We ran MACE-MPA-0+D3(BJ) (machine-learned potential) on In6AlP5Sb2 [R3m] (+2.4% biaxial strain in the (0001) plane) and found that its cell volume per atom is 28 A^3/atom.
When cubic Mg₆Si₂NF [No. 225] is calculated with SG4, the cell volume per atom is 15 A^3/atom.
We ran DFT (PBEsol) on tetragonal La₂BaO₂ [No. 139] (+3% (110) biaxial strain) and found that its cell volume per atom is 35 A^3/atom.
We ran DFT (PBEsol) on tetragonal Cu₂SrSe₄ [No. 88] (+3.6% (001) biaxial strain) and found that its cell volume per atom is 25 A^3/atom.
When monoclinic Sn₅Si₃Ge₂ [No. 8] is calculated with HSE06 hybrid DFT, the cell volume per atom is 28 A^3/atom.
We ran r2SCAN meta-GGA on cubic KCs₂SbF₆ [No. 225] and found that its cell volume per atom is 21 A^3/atom.
We ran r2SCAN meta-GGA on trigonal Zn₂Hg₄S₃Te₃ [No. 156] and found that its cell volume per atom is 28 A^3/atom.
When Pb5SnZnSe7 [R3m] (+1% uniaxial strain along [0001]) is calculated with DFT (PBEsol), the cell volume per atom is 27 A^3/atom.
We ran MACE-MPA-0 (machine-learned potential) on rhombohedral PbInPd₄Mn₂ [No. 166] and found that its cell volume per atom is 17 A^3/atom.
When orthorhombic CdNb₅ [No. 65] is calculated with HSE06 hybrid DFT, the cell volume per atom is 18 A^3/atom.
We ran SevenNet-l3i5 (machine-learned potential) on tetragonal GaZnCu₂Te₄ [No. 82] (uniaxial strain ∥ [100]: +0.5%) and found that its cell volume per atom is 28 A^3/atom.
We ran r2SCAN meta-GGA on monoclinic Hg₂MgS₃ [No. 9] and found that its cell volume per atom is 25 A^3/atom.
When trigonal Sc₆SeTe₈ [No. 156] (+1% (0001) biaxial strain) is calculated with r2SCAN+rVV10, the cell volume per atom is 30 A^3/atom.
When trigonal Ta₂Mg₄O₉ [No. 143] is calculated with SevenNet-l3i5 (machine-learned potential), the cell volume per atom is 11 A^3/atom. Experimentally, Ta2Mg4O9 (P-3c1) has a volume of 10.82 Å³/atom (diffraction).
When bixbyite In2O3 [Ia-3] (+1.5% biaxial strain in the (111) plane) is calculated with DFT (PBEsol), the cell volume per atom is 13 A^3/atom. Experimentally, unstrained In2O3 (Ia-3) has a volume of 12.94 Å³/atom (diffraction).
We ran r2SCAN meta-GGA on tetragonal GaHgIr₂ [No. 131] and found that its cell volume per atom is 16 A^3/atom.